DFT results

## NiPt (C2/m)
PBEsol results
magnetization M: 0.54 μB/atom
experimental value: Ni0.5Pt0.5 (alloy, Fm-3m): saturation moment per atom 0.22 μB (average moment per atom)

## orthorhombic FeSeO4 (Pmn21)
HSE06 results
remark: not the ground state
magnetization M: 0.67 μB/atom

## cubic TiIrCoSi (F-43m)
r2SCAN results
remark: not the ground state
magnetization M: 0.50 μB/atom

## tetragonal FeCo3(100) (I4/mmm), 8.7 Å film
r2SCAN results
magnetization M: 2.12 μB/atom

## orthorhombic MoTlO4 (Cmmm)
r2SCAN results
magnetization M: 0.17 μB/atom

## Pt4Ni5 (I4/mmm), (100) surface, 7.8 Å film
PBEsol results
magnetization M: 0.58 μB/atom

## Ru2Co5, thin (0001)-oriented layer, about 14 Å thick ({111} on the underlying cubic axes), with Cu for the outermost Ru
MS1 results
magnetization M: 1.25 μB/atom

## cubic SrLaCoH6 (F-43m)
PBEsol+SOC results
magnetization M: 0.06 μB/atom

## tetragonal Fe2Al(110) (I41/amd), 3.8 Å film
HISS results
magnetization M: 1.96 μB/atom

## tetragonal TaCoAl2(110) (P4/mmm), 10.0 Å film
PBEsol results
remark: doubtful
magnetization M: 0.09 μB/atom

## rhombohedral LiCrSe2(11-20) (R-3m), 3.7 Å film
HISS results
magnetization M: 0.75 μB/atom

## FePt2Au3 (Cm)
r2SCAN results
magnetization M: 0.61 μB/atom